Computed values

- Mn3FePd2 (space group P4/mmm): OFR2 theoretical bandgap energy 0.00 eV
- Cd<sub>2</sub>Ge<sub>3</sub>O<sub>8</sub> (space group C2/m), -2.4% uniaxial deformation along [100]: HSE theoretical bandgap energy 3.61 eV
- C<sub>4</sub>H<sub>8</sub>N<sub>10</sub>O<sub>8</sub> (space group P-1), under 1 GPa pressure: HSE06+D3(BJ) (remark: doubtful: the cell isn't fully relaxed) theoretical bandgap energy 3.82 eV
- ZrSn2PtS8 (space group P3m1): LDA theoretical bandgap energy 0.53 eV
- lithium cobalt chromium oxide Li<sub>2</sub>CoCrO<sub>4</sub> (space group C2/m), +0.5% uniaxial deformation along [001]: HSE theoretical bandgap energy 3.75 eV
- vanadium gallium fluoride VGaF<sub>3</sub> (space group Pm-3m): HSE theoretical bandgap energy 1.85 eV
- scandium monosilicate (space group Pnma): r²SCAN theoretical bandgap energy 4.79 eV
- Ti-Pd compound TiPd<sub>2</sub> (space group I4/mmm), +3% uniaxial deformation along [100]: PBEsol+SOC theoretical bandgap energy 0.00 eV
- rubidium sodium silver oxide RbNa<sub>2</sub>AgO<sub>2</sub> (space group I4/mmm): r2SCANh theoretical bandgap energy 2.91 eV
- MnRh2Ga (space group Fm-3m), spins parallel: N12 theoretical bandgap energy 0.00 eV
- hafnium zirconium oxide Hf<sub>2</sub>ZrO (space group Cc), +1% biaxial strain parallel to (001): HISS theoretical bandgap energy 0.00 eV
- barium tin titanium oxide Ba<sub>2</sub>SnTiO<sub>6</sub> (space group Fm-3m), -4.5% strain along [110], no Poisson relaxation: HSE theoretical bandgap energy 4.86 eV
- stannous sulfide (space group P2<sub>1</sub>/m), +2% biaxial strain parallel to (001): rSCAN theoretical bandgap energy 0.81 eV; vs lab value: unstrained SnS (orthorhombic distorted rocksalt): band gap 1.1 eV
- carbon dioxide (space group P4<sub>2</sub>/mnm), starting from the P42/mnm structure: GAM theoretical bandgap energy 6.63 eV
- B1 baria, under +1.5% shear between [001] and [110]: HSE theoretical bandgap energy 3.32 eV; vs lab value: unstrained BaO (rocksalt, Fm-3m): band gap 4.0 eV
- ordered CuI<sub>0.75</sub>Cl<sub>0.25</sub> (space group P-43m): B3PW91 (remark: doubtful: differences from other cells or methods may come from unequal k-meshes, smearings or other settings) theoretical bandgap energy 2.58 eV
- CB4Cl6O (space group R3m), at 0.5 GPa: HSE06+D3 theoretical bandgap energy 5.37 eV
- C<sub>22</sub>H<sub>14</sub>N<sub>2</sub> (space group P2<sub>1</sub>/c), under 4 GPa pressure: r2SCAN+D3(BJ) theoretical bandgap energy 2.05 eV
- ordered Hg<sub>0.5</sub>Mg<sub>0.5</sub>Se (space group Pmmn): HSE theoretical bandgap energy 0.00 eV
- Fe-Co-Ni compound Fe<sub>2</sub>Co<sub>5</sub>Ni (space group I4/mmm): LDA theoretical bandgap energy 0.00 eV
- nickel monosilicide (space group Pmmn): r²SCAN theoretical bandgap energy 0.00 eV; vs lab value: NiSi (Pnma): band gap 0 eV (a metal, no gap)
- MAX-phase niobium gallium carbide: LDA theoretical bandgap energy 0.00 eV
- vanadium molybdenum oxide V<sub>2</sub>MoO<sub>8</sub> (space group Cmm2), +2% biaxial strain parallel to (010): HSE theoretical bandgap energy 2.15 eV
- potassium barium phosphide KBaP (space group F-43m), -2.4% biaxial strain parallel to (110): r²SCAN theoretical bandgap energy 1.51 eV
- V-Co-Ga compound V<sub>2</sub>CoGa (space group Immm): LAK theoretical bandgap energy 0.00 eV
- Ta<sub>3</sub>Nb<sub>2</sub>CN<sub>4</sub> (space group P3m1): PBEsol+DMFT theoretical bandgap energy 0.00 eV
- TaNTe (space group P4/nmm), fixed UNTe cell: HSE06+D3(BJ) theoretical bandgap energy 0.00 eV
- PtPd5 (space group P-62m), on the lattice of PtAg5: LDA theoretical bandgap energy 0.00 eV
- B<sub>4</sub>BiAsSb<sub>2</sub> (space group Amm2), +0.8% biaxial strain parallel to (001): B3PW91 theoretical bandgap energy 1.55 eV
- Hf<sub>3</sub>SSe<sub>3</sub>Te<sub>2</sub> (space group P3m1): LDA+SOC theoretical bandgap energy 0.00 eV
- Ta-Mn-Ru compound TaMnRu<sub>6</sub> (space group P4/mmm): PBEsol+DMFT theoretical bandgap energy 0.00 eV
- strontium iron niobium oxide Sr<sub>3</sub>FeNb<sub>2</sub>O<sub>9</sub> (space group P-3m1): HSE (remark: doubtful) theoretical bandgap energy 0.49 eV